Simulation summary

Be2HgZnTe4 (P3m1, no. 156) by HSE06 -> calculated direct band gap 1.526 eV
Tl3TeBr (C2/m, no. 12) by HSE06 -> calculated direct band gap 1.281 eV
trirutile MgBi2O6, -1% biaxial strain in the (001) plane by HSE06 -> calculated direct band gap 1.249 eV, strain energy 1.868 meV per atom, mean in-plane stress σ∥ (positive = tensile) -2.388 GPa; vs measured: unstrained MgBi2O6 (trirutile, P42/mnm): band gap = 1.66 eV (powder, UV-Vis diffuse reflectance)
In2Al2P3As (P-4m2, no. 115) by HSE06 -> calculated direct band gap 1.894 eV
rhombohedral S (R-3), at 0.5 GPa by LDA -> calculated direct band gap 1.762 eV
Al6N2P3As (P3m1, no. 156), on the lattice of Ga6N2P3As by HSE06 -> calculated direct band gap 0.326 eV
CaMg2P2 (P-3m1) by LDA -> calculated direct band gap 2.243 eV
BaPbTi2O6 (P4mm, no. 99) by PBEsol -> calculated direct band gap 2.132 eV
BaTa2O6 (C2/m, no. 12) by PBEsol -> calculated direct band gap 4.078 eV; vs measured: BaTa2O6 (tetragonal, P4/mbm): band gap = 3.8 eV
Be2CuGaSe4 (I-42m) by HSE06 -> calculated direct band gap 2.813 eV
BaMg3Te4 (P63/mmc, no. 194) by DD-RSH-CAM -> calculated direct band gap 2.159 eV
Ba3Bi2O5Se (P4/mmm, no. 123) by rMGGAC -> calculated direct band gap 0.814 eV
Mg3Hg4S5Se2 (R3m) by r2SCAN+D4+SOC -> calculated direct band gap 0.509 eV
ZnGeN2 (R-3m, no. 166), on the lattice of ZnSiN2 by HSE06 -> calculated direct band gap 3.093 eV; vs measured: ZnGeN2 (Pna21): band gap = 3.4 eV (vapor-liquid-solid grown, photoluminescence)
Ga2SiTe (I-42d, no. 122), -1% uniaxial strain along [001] by mTASK -> calculated direct band gap 1.789 eV
Si3GeSn2 (P3m1, no. 156) by HSE06 -> calculated direct band gap 0.412 eV, G_Hill 47.26 GPa, Young's modulus (Voigt–Reuss–Hill average) 115.6 GPa, C11 137.3 GPa, C12 37.16 GPa, C13 31.41 GPa